Compound & Symmetry & Case & Method & Remark & Theoretical E$_{gap}$ [eV] & measured \\
\hline
SbScSeTe$_2$ & R3m, no. 160 & - & r2SCAN+D3(BJ) & - & 0.47 & - \\
PtFe2CoNi & P4mm & - & GGA-PBEsol & - & 0.00 & - \\
Cd$_8$SeTe$_7$ & Pmm2, no. 25 & same cell size and shape as Hg$_8$SeTe$_7$ & HSE & - & 1.34 & - \\
BTe$_3$O$_3$F$_{15}$ & P6$_3$/m, no. 176 & ε$_{biax}$ = +1.5% in the (0001) plane & GW (G0W0 from r2SCAN) & - & 9.10 & - \\
C$_{22}$H$_{12}$N$_2$O$_2$S & P$\bar{1}$, no. 2 & - & HSE06+D3(BJ) & - & 1.57 & - \\
Pd$_5$SnAs$_2$ & Immm, no. 71 & same cell size and shape as Ni$_5$SnAs$_2$ & HSE & - & 0.00 & - \\
FeCo$_4$Pt & P6/mmm, no. 191 & - & HISS & - & 0.00 & - \\
BaAg$_2$Ge$_2$ & I4/mmm, no. 139 & uniaxial strain ∥ [100]: +2.4%, transverse dimensions constant & r²SCAN & - & 0.00 & - \\
Ga$_2$O$_6$BrCl & R3m, no. 160 & - & r2SCAN0+SOC & - & 5.12 & - \\
PdPtSi$_2$ & P4mm, no. 99 & ε_[100] = -0.5%, uniaxial & HSE03 & - & 0.00 & - \\
Ge$_3$Sc$_2$Se$_3$Te$_3$ & R3m, no. 160 & ε$_{biax}$ = +1.2% in the (0001) plane & rev-vdW-DF2 & - & 0.00 & - \\
Hf$_3$ZrBi$_2$As$_2$ & P3m1, no. 156 & - & GGA-PBEsol & - & 0.00 & - \\
Sr2BiI & R-3m & - & GGA-PBEsol & - & 0.91 & - \\
Mo$_2$TiSe$_3$Te$_3$ & P3m1, no. 156 & - & r2SCAN+rVV10 & - & 0.00 & - \\
Ti$_2$VAu & P4/mmm, no. 123 & - & HSE & - & 0.00 & - \\
C$_2$H$_8$CdI$_2$N$_4$Se$_2$ & P2$_1$/c, no. 14 & same cell size and shape as C$_2$H$_8$CdI$_2$N$_4$S$_2$ & DD-RSH-CAM & - & 5.12 & - \\
Al$_4$GaN$_5$ & I$\bar{4}$, no. 82 & - & mBJ & - & 4.76 & - \\
Ta$_2$NbW$_5$ & Amm2, no. 38 & - & SOGGA & - & 0.00 & - \\
Ba$_4$Zr$_3$S$_{10}$ & I4/mmm, no. 139 & - & evGW@r2SCAN & - & 1.54 & - \\
Ca$_3$SiO & Imma, no. 74 & - & HSE03 & - & 0.48 & band gap = 0.87 eV (powder, diffuse reflectance) \\
Bi4SSe5 & C2/m & - & HSE & - & 0.59 & - \\
NaLuTe2 & P3m1 & P3m1 order with 38% unlike pairs & HISS & - & 0.00 & - \\
Ti$_2$Ni$_4$SnGa & P4/mmm, no. 123 & - & AM05 & - & 0.00 & - \\
Sn$_4$GeTe$_5$ & I4/mmm, no. 139 & - & HSE & - & 0.32 & - \\
NbRu$_4$Al$_3$ & Cmmm, no. 65 & ε$_{biax}$ = +1.6% in the (100) plane & HSE & - & 0.00 & - \\
AgBr$_3$ & R$\bar{3}$m, no. 166 & - & GW (G0W0 from HSE06) & - & 2.03 & - \\
NbWRu2Rh2 & Imm2 & on the lattice of NbWRu2Co2 & r²SCAN & - & 0.00 & - \\
XeC$_2$O$_4$F$_2$ & C2/m, no. 12 & at a pressure of 1 GPa & HSE06+D3(BJ) & - & 5.38 & - \\
Mg$_2$MnN$_3$ & P$\bar{1}$, no. 2 & ε_[001] = -1%, uniaxial & HSE & doubtful: the step to a band edge, which was taken from another method's bands, may not hold here & 2.05 & - \\
Bi2Se2Te & R3m & +3% biaxial strain in the (0001) plane & r2SCAN+D3(BJ) & - & 0.37 & unstrained Bi2Se2Te (alloy, R-3m): band gap = 0.25 eV (ARPES at 10-80 K) \\
In2O3 & Cmc21 & -3% biaxial strain in the (001) plane & HSEsol & - & 2.73 & unstrained In2O3 (cubic, Ia-3): band gap = 2.8 eV \\
BaCa3Zn2N2As2 & Pm & - & LDA & - & 0.57 & - \\